Calculated properties

crystal  symmetry  system  functional  remark  result  experiment
Co2Ga2IrMn2Pd  No. 115  P = 8 GPa  SevenNet-l3i5 (machine-learned potential)  -  mean atomic volume 12.7 Å³/atom  -
C11H12FIN4O3  No. 1  -  rVV10  doubtful: the cell isn't fully relaxed  mean atomic volume 9.9 Å³/atom  volume 10.30 Å³/atom (293 K, diffraction)
ordered Hf0.25Ti0.75O2  No. 71  uniaxial strain ε = -0.8% along [100]  r2SCAN  doubtful  CBM effective mass 1.09 m_0  -
Mn2O3  No. 148  -  PBEsol  -  computed bandgap 0.00 eV  Mn2O3 (ζ, perovskite, P-1): band gap 0.45 eV (direct)
Al4SSeTe2  No. 160  -  HSE06+D3(BJ)  -  computed bandgap 1.46 eV  -
β-PbO  Pbcm  +1.2% biaxial strain in the (100) plane  DD-RSH-CAM  -  computed lowest direct band-gap energy E_dir 3.602 eV  unstrained PbO (P4/nmm): smallest direct gap 2.84 eV (300 K, optical absorption)
Au4HfScSi2  No. 38  -0.8% isotropic strain within the (001) plane  PBEsol  -  computed bandgap 0.00 eV  -
CCdCr2  No. 160  -  PBEsol  -  magnetization M 0.18 μB per atom  -
Al9NiRu2Ta4  No. 99  -4.5% isotropic strain within the (001) plane  HSE06  -  DOS near EF (about ±0.4 eV) 0.456 states/eV per atom; energy difference ΔE with respect to the unstrained lattice 37.64 meV atom⁻¹; avg. in-plane stress (+ = tension) -9.636 GPa  -
Ba3Bi2C7  No. 139  -  LDA  doubtful: it includes the strain energy of another functional's geometry  ΔEf 2.07 eV per atom  -
C14H14N4O6  No. 2  -  HSE06+D3(BJ)  -  computed lowest direct band-gap energy E_dir 3.532 eV  -
CO2  No. 136  -  RPA@r²SCAN  -  ΔEf 0.22 eV per atom  -
C4H10Te  No. 1  -  HSE06+D3(BJ)  -  computed lowest direct band-gap energy E_dir 3.567 eV; hole eff. mass (directional harmonic avg.) 3.380 m_0  -
ClCuLaO7Sb2  No. 123  P = 6 GPa  r2SCAN  -  degree of spin polarisation around EF -65.92 %; maximum atom-resolved spin moment 0.691 μ_B  -
Ga4Ni3PdPt4  No. 8  lattice fixed to that of Ni3PdPt4Sn4  SOGGA  -  DOS near EF (about ±0.4 eV) 0.773 states/eV per atom  -
FePt5  C2/m  +1% biaxial strain in the (100) plane  PET-OMat-S (machine-learned potential)  -  mean atomic volume 15.3 Å³/atom  -
AlBrS  No. 11  -  rev-vdW-DF2  -  mean atomic volume 26.3 Å³/atom  -
ScAl2BN4  P2/m  -  MS0  -  mean atomic volume 8.8 Å³/atom  -
CaCl6Sn  No. 148  lattice fixed to that of CaTiCl6  PET-OMat-S (machine-learned potential)  -  modulus of rigidity (Hill average) 12.42 GPa; Young's modulus (Voigt–Reuss–Hill average) 31.38 GPa; elastic stiffness constant C11 35.22 GPa; elastic stiffness constant C12 8.79 GPa; elastic stiffness constant C13 17.96 GPa; elastic stiffness constant C33 44.33 GPa  -
NdZnAl  P-62m  -  SevenNet-l3i5 (machine-learned potential)  -  mean atomic volume 22.1 Å³/atom  -
AsFO  No. 9  P = 4 GPa  rVV10  doubtful  hole eff. mass (directional harmonic avg.) 1.405 m_0  -
2H-TaSe2  P63/mmc  -  r²SCAN+D3(BJ)  -  lattice constant a 3.447 Å; cell parameter along the c axis 12.97 Å; ρ 8.428 g/cc; mean nearest-neighbour distance 2.591 Å; smallest first-neighbour distance of selenium 2.591 Å; distance from Se to its farthest first-shell neighbor 2.591 Å  a = 3.43, c = 12.71 Å (2H), density 8.66 g/cm³ (2H)
Ba3Ge4In2  No. 12  -  HSE06  doubtful: it includes the strain energy of another functional's geometry  ΔEf -0.54 eV per atom  -
Mo2V5  No. 139  -  HSE03  -  computed bandgap 0.00 eV  -
Ba2PdLi3Ga4  P-4m2  -  MS1  -  DOS near EF (about ±0.2 eV) 0.631 states/eV per atom  -
ordered Sc0.25Al0.75N  No. 160  -0.75% isotropic strain within the (11-20) plane  PBEsol  -  hole eff. mass (directional harmonic avg.) 1.063 m_0; energy difference ΔE with respect to the unstrained lattice 1.591 meV atom⁻¹; avg. in-plane stress (+ = tension) -2.848 GPa  -
alpha-PbO2-type GeO2  -  -  r2SCAN  -  computed lowest direct band-gap energy E_dir 2.812 eV  GeO2 (rutile, P42/mnm): band gap 4.68 eV
Ga2InRh8Ti2Zn3  No. 139  -  PET-OMat-S (machine-learned potential)  -  ΔEf -0.66 eV per atom  -
Cd2S2SeZn  No. 107  -  OFR2  -  DOS near EF (about ±0.2 eV) 0.128 states/eV per atom  -
Mo3Ta4  No. 191  -  PET-MAD-S 1.6 (machine-learned potential)  -  mean atomic volume 17.2 Å³/atom  -
Hf4MnRu7Ta4  No. 215  -  PBEsol  -  DOS near EF (about ±0.4 eV) 0.827 states/eV per atom; modulus of rigidity (Hill average) 82.78 GPa; Young's modulus (Voigt–Reuss–Hill average) 222.8 GPa; elastic stiffness constant C11 345.8 GPa; elastic stiffness constant C12 187.9 GPa; elastic stiffness constant C44 85.41 GPa  -
Ge2Sb2Se5  No. 8  uniaxial strain ε = +0.5% along [100]  HSE06  doubtful: the cells may differ in a second way, such as a distortion that only some of them made, so their differences needn't come from the stated change  computed lowest direct band-gap energy E_dir 0.277 eV  -